At the DFT (PBEsol) level, BiAuTe<sub>2</sub> in R-3m, no. 166 shows a volume of 38.6 Å³ per atom.
At the r2SCAN meta-GGA level, Rb<sub>2</sub>TlInO<sub>4</sub> in P2/m, no. 10 (+1% biaxial strain parallel to (010)) shows a longest distance from In to its first shell of neighbours of 2.253 Å and a strain normal to the (010) plane of -0.744 %.
At the HSE06 hybrid DFT level, AlYPd<sub>2</sub> in P4/mmm, no. 123 shows a formation energy of -0.96 eV per atom.
At the r2SCAN meta-GGA level, Sr<sub>3</sub>Si<sub>5</sub> in P-62m, no. 189 shows a resistivity at 300 K of 83.7 μΩ cm.
At the r2SCAN+rVV10 level, Pd2AgSn in P4/mmm (on the lattice of Au2AgSn) shows a density of states within about 0.2 eV of the Fermi level of 0.383 states/eV per atom.
According to HSE06 hybrid DFT, MgPbSn<sub>2</sub>Te<sub>4</sub> in P2/m, no. 10 (remark: doubtful: the gap is so narrow that the bands may be inverted) has a mean electron effective mass of 0.20 electron masses.
According to r2SCAN+rVV10, ScZn<sub>2</sub>SbSO<sub>5</sub> in P1, no. 1 has a hole mass (harmonic mean over directions) of 1.308 m_e and an energy of mixing from ScZn2SbO6 and ScZn2SbS6 in the R3 structure of 61.03 meV/atom.
According to DFT (PBEsol), PdPt<sub>2</sub>Sb<sub>2</sub> in R-3m, no. 166 has a formation energy of -0.39 eV per atom.
According to PET-OMAD-S (machine-learned potential), PdCu4Sb in F-43m has a volume of 13.6 Å³ per atom.
At the rSCAN level, SnGe<sub>5</sub> in Imm2, no. 44 shows a density of states within about 0.2 eV of the Fermi level of 0.010 states/eV per atom.
According to DFT-LDA, GeB in Iba2 has a volume of 12.6 Å³ per atom.
At the HSE06 hybrid DFT level, RuPt in Pmmn, no. 59 shows a volume of 14.1 Å³ per atom.
At the DFT (PBEsol) level, NaInH4 in Cmcm shows a lowest optical phonon at the zone centre (negative if imaginary) of 20.73 cm⁻¹, a mean electronic relative permittivity of 3.359 and a long-wavelength refractive index (mean over directions) of 1.833.
At the r2SCAN meta-GGA level, NaHgSbS<sub>4</sub> in I-4, no. 82 shows a lowest optical phonon at the zone centre (negative if imaginary) of 35.84 cm⁻¹, a mean electronic relative permittivity of 4.678, a long-wavelength refractive index (mean over directions) of 2.163 and a birefringence (extraordinary less ordinary index) of 0.017.
At the HSE06 hybrid DFT level, Au3Cu2Sn in R32 shows a volume of 18.5 Å³ per atom.
According to r2SCAN meta-GGA, YNi<sub>4</sub>Ga in Cmmm, no. 65 has a resistivity at 300 K of 13.4 μΩ cm.
According to MACE-MPA-0 (machine-learned potential), MgGaAlO<sub>4</sub> in Imma, no. 74 has a formation energy of -2.70 eV per atom.
According to SG4, Sc2ZrN in Immm has a volume of 17.8 Å³ per atom.
At the PET-OMat-S (machine-learned potential) level, SnSi3 in P-3m1 (at 6 GPa) shows a volume of 22.2 Å³ per atom.
According to GFN1-xTB (tight binding), Si<sub>2</sub>CGe in Pmm2, no. 25 (-1.5% uniaxial strain parallel to [010]) has a calculated band gap of 0.00 eV.
At the PET-OMat-S (machine-learned potential) level, Ge<sub>5</sub>Si in Imm2, no. 44 shows a volume of 23.2 Å³ per atom.
At the DFT (PBEsol) level, Ga<sub>3</sub>Al<sub>2</sub>Bi<sub>3</sub>Sb<sub>2</sub> in C2, no. 5 (+1.6% biaxial strain parallel to (001)) (remark: without LO-TO splitting) shows a highest zone-center phonon frequency of 285 cm⁻¹.
At the HSE06 hybrid DFT level, Ti<sub>2</sub>NbW<sub>3</sub>N<sub>6</sub> in R3, no. 146 shows a calculated band gap of 0.00 eV.
At the r2SCAN meta-GGA level, Y4Se3S3 in Pmc21 shows a hole mass (harmonic mean over directions) of 0.930 m_e.
According to r2SCAN meta-GGA, Ba<sub>2</sub>Cr<sub>2</sub>OSe<sub>2</sub>F<sub>2</sub> in I4/mmm, no. 139 (remark: not the ground state) has a volume of 19.4 Å³ per atom.
According to r2SCAN meta-GGA, Mn2Nb5 in R-3m has a density of 8.632 g/cm³, a mean distance to the nearest neighbour of 2.609 Å, a lattice constant a of 4.484 Å, a lattice constant c of 19.04 Å and a mean distance from the Mn site to its 14 nearest neighbours of 2.883 Å.
At the DSH level, lithium iodate in Pmn2<sub>1</sub>, no. 31 shows a calculated band gap of 5.43 eV. Experiment gives LiIO3 (P63) a band gap of 4.37 eV (room-temperature experimental gap).
According to DFT (PBEsol), L12 PdCu3 in Pm-3m (at 1.5 GPa) has a lowest optical phonon at the zone centre (negative if imaginary) of 154.8 cm⁻¹.
At the PET-OMAD-S (machine-learned potential) level, GaAl<sub>5</sub>N<sub>5</sub>Sb in R3, no. 146 shows a volume of 12.9 Å³ per atom.
According to r2SCAN meta-GGA, Sr<sub>2</sub>LaTaO<sub>6</sub> in R-3, no. 148 has a volume of 15.2 Å³ per atom.
According to PET-OMat-S (machine-learned potential), Ag<sub>2</sub>MnPbS<sub>4</sub> in I-42m, no. 121 has a lowest optical phonon at the zone centre (negative if imaginary) of 31.19 cm⁻¹.
At the r2SCAN meta-GGA level, YCuHfS<sub>4</sub> in Imma, no. 74 (remark: doubtful: the gap is so narrow that the bands may be inverted) shows a mean electron effective mass of 0.21 electron masses.